Task: estimate the LAK result for a Nb dopant on a Ta site (site 2 of 2) in Ta2WMoO11 in R3m (1/4 substitution).
Answer: calculated widest gap near the Fermi level 3.095 eV and calculated gap between filled and empty levels 3.095 eV

Task: estimate the HSE06+D3(BJ) result for Al3GaSn4Te4 in Pm.
Answer: energy of mixing from GaSnTe and AlSnTe in the R-3m structure -1.205 meV/atom

Q: What does r2SCAN-L give for a Ga dopant on a Co site (next to 1 Cu, 1 In and 6 Sb) in In3Cu2Co2Sb3 in P3m1 (1/6 substitution) (remark: doubtful: it includes the strain energy of another functional's geometry)?
A: The substitution energy is 0.24 eV.

Task: estimate the r2SCAN+rVV10 result for Ti substituting for Ni in B20 NiSi in P213 (1 in 16) (remark: doubtful: the average over energy may be far from the value at the Fermi level itself, and can even change the other way).
Answer: density of states within about 0.4 eV of the Fermi level 0.305 states/eV per atom

Task: estimate the HISS result for NbCuAl(100) in I4mm (slab thickness = 8.6 Å).
Answer: work function 3.75 eV

Q: What does DD-r2SCANH give for Na2ScCrSe4 in P2/m?
A: The calculated widest gap near the Fermi level is 1.434 eV, the calculated gap between filled and empty levels is 1.434 eV and the largest spin moment on one atom is 3.156 μB.

Q: What does HSE06 hybrid DFT give for a neutral Pd vacancy (site 4 of 4) in Pd9In2Sb in P4/mmm (24-atom cell, from the pure elements) (remark: doubtful: it includes the strain energy of another functional's geometry)?
A: The formation energy is 1.16 eV.

Task: estimate the DFT (PBEsol) result for Ca2BN2F(001) in Pnma (slab thickness = 5.0 Å).
Answer: electron affinity 2.49 eV

Task: estimate the DFT-LDA result for RbI3(010) in Pnma (slab thickness = 13.1 Å).
Answer: ionization potential 6.05 eV

Task: estimate the r2SCAN meta-GGA result for a Cd dopant on a Zn site (12-fold site) in Mg7YZn5 in C2 (1/10 substitution).
Answer: lattice constant a 10.99 Å, lattice constant b 9.667 Å, lattice constant c 5.404 Å, mean distance from the doped site to its 12 nearest neighbours 3.006 Å and change in volume per atom 1.601 %

Task: estimate the r2SCAN+SOC result for Zr5AgSn3 in P63/mcm.
Answer: density of states within about 0.4 eV of the Fermi level 0.682 states/eV per atom

Task: estimate the r2SCAN meta-GGA result for an Au dopant on a W site in ω-WB2 (1/16 substitution).
Answer: substitution energy 4.00 eV

Task: estimate the r2SCAN meta-GGA result for Zn5S4Se(100) in I-4m2 (slab thickness = 5.7 Å).
Answer: calculated smallest direct gap 2.724 eV

Q: What does DFT (PBEsol) give for SrLaCo(001) in Cmcm (slab thickness = 7.9 Å)?
A: The work function is 2.41 eV.

Task: estimate the DFT (PBEsol) result for AuCuZn2(100) in Pmmn (slab thickness = 4.4 Å) (remark: doubtful).
Answer: density of states within about 0.2 eV of the Fermi level 0.301 states/eV per atom

Task: estimate the r2SCAN meta-GGA result for Cs2CdGeTe4(100) in I-42m (slab thickness = 18.0 Å).
Answer: ionization potential 5.31 eV

Q: What does WC give for SrRh2O6 in P-31m?
A: The density of states within about 0.4 eV of the Fermi level is 0.776 states/eV per atom, the spin polarisation near the Fermi level is 2.84 % and the largest spin moment on one atom is 0.541 μB.

Task: estimate the DFT (PBEsol) result for Sc6Rh5Ge in Immm.
Answer: lowest optical phonon at the zone centre (negative if imaginary) 71.31 cm⁻¹

Task: estimate the HSE03 result for an Al dopant on a Ga site in CaPd2Ga3 in P6/mmm (1/18 substitution).
Answer: density of states within about 0.4 eV of the Fermi level 0.368 states/eV per atom

Task: estimate the BLYP result for the (0001) surface of In in P63/m (9.8 Å film).
Answer: work function 3.41 eV
In the lab, In (I4/mmm) shows a work function of 4.12 eV.

Q: What does MACE-MPA-0+D3(BJ) (machine-learned potential) give for CdZn5O6 in Cm?
A: The volume is 12.8 Å³ per atom.

Q: What does r2SCAN meta-GGA give for a sheet of ZrMoSe4?
A: The ionization potential is 6.02 eV.

Q: What does HSE06 hybrid DFT give for a neutral Nb vacancy defect (site 1 of 2) in Nb4AlC2As in P-6m2 (supercell of 32 atoms)?
A: The density of states within about 0.4 eV of the Fermi level is 0.297 states/eV per atom.

Task: estimate the DFT (PBEsol) result for a neutral Ca vacancy defect in Ca2Cu3AlGe4 in P-4m2 (30-atom supercell, referenced to the pure elements).
Answer: formation energy 3.31 eV